First-principles data

When SiP (space group R3m) is calculated with r2SCAN+D3(BJ), the calculated E_gap is 0.5 eV. Measurements on SiP (Cmc21) find a band gap of 1.71 eV.
When VP₂ (space group P6/mmm) is calculated with SevenNet-l3i5 (machine-learned potential), the V/N is 12 Å³ per atom.
When Be₂Hg₂ZnS₅ (space group I4̄m2) is calculated with MACE-MPA-0 (machine-learned potential), the V/N is 20 Å³ per atom.
We ran DFT-r2SCAN on ScPdCuSn (space group F4̄3m) (remark: without LO-TO splitting) and found that its highest optical phonon frequency at Γ is 218 cm-1.
When tetragonal scheelite BiVO₄ (-3% isotropic strain within the (110) plane) is calculated with DFT-r2SCAN, the static dielectric constant κ is 54. As measured, unstrained BiVO4 (C2/c) has a static permittivity of 68 (ceramic, microwave frequency).
When Mg2AlBiO6 (space group R3) is calculated with DFT-r2SCAN, the static dielectric constant κ is 12.
We ran HISS on PdAuAgIn (space group I4̄m2) and found that its mean density of states in a window of roughly ±0.2 eV centred on EF is 0.282 states/eV per atom and its avg. Fermi velocity vF is 13.04 10⁵ m/s.
When Lu2MnCo2 (space group Immm) (on the lattice of Y2MnCo2) is calculated with DFT-r2SCAN, the magnetic moment per atom is 1.0 μB/atom.